Comparing methods with experiment: volume

### Tl2BeF4 (Pnma)
| source | value | notes |
|---|---|---|
| DFT (r2SCAN) | 16.35 Å³/atom | calculated |
| experiment | 17.01 Å³/atom | 300 K, diffraction |
| experiment | 16.56 Å³/atom | 100 K, diffraction |
| experiment | 16.46 Å³/atom | 50 K, diffraction |
| experiment | 16.79 Å³/atom | 200 K, diffraction |

### Ho3Cu4Ge4 (Immm)
| source | value | notes |
|---|---|---|
| DFT (r2SCAN) | 17.18 Å³/atom | calculated |
| experiment | 17.33 Å³/atom | diffraction |

### C6H7Br2NO (P21/c)
| source | value | notes |
|---|---|---|
| r²SCAN+rVV10 | 12.1 Å³/atom | calculated |
| experiment | 12.66 Å³/atom | 120 K, diffraction |

### C6H6FN (Pca21)
| source | value | notes |
|---|---|---|
| r²SCAN+rVV10 | 8.66 Å³/atom | calculated |
| experiment | 9.41 Å³/atom | 220 K, diffraction |

### ThV2O6(SeO3) (Pbcm)
| source | value | notes |
|---|---|---|
| DFT (r2SCAN) | 13.73 Å³/atom | calculated |
| experiment | 13.62 Å³/atom | 100 K, diffraction |

### CsVO3 (Pbcm)
| source | value | notes |
|---|---|---|
| vdW-DF-cx | 19 Å³/atom | calculated |
| HSE06+D3 | 18.59 Å³/atom | calculated |
| DFT (LDA) | 17.44 Å³/atom | calculated |
| DFT (PBEsol) | 18.97 Å³/atom | calculated |
| DFT (r2SCAN) | 19.41 Å³/atom | calculated |
| hybrid DFT (HSE06) | 22.14 Å³/atom | calculated |
| r²SCAN+rVV10 | 18.65 Å³/atom | calculated |
| DFT (PBE) | 22.86 Å³/atom | calculated |
| experiment | 19.11 Å³/atom | diffraction |

### ErFe6Sn6 (Cmcm)
| source | value | notes |
|---|---|---|
| DFT (r2SCAN) | 17.4 Å³/atom | calculated |
| experiment | 17.15 Å³/atom | diffraction |

### La2(C4O4)(SO4)2·4H2O (P21/c)
| source | value | notes |
|---|---|---|
| r²SCAN+rVV10 | 10.55 Å³/atom | calculated |
| experiment | 10.85 Å³/atom | diffraction |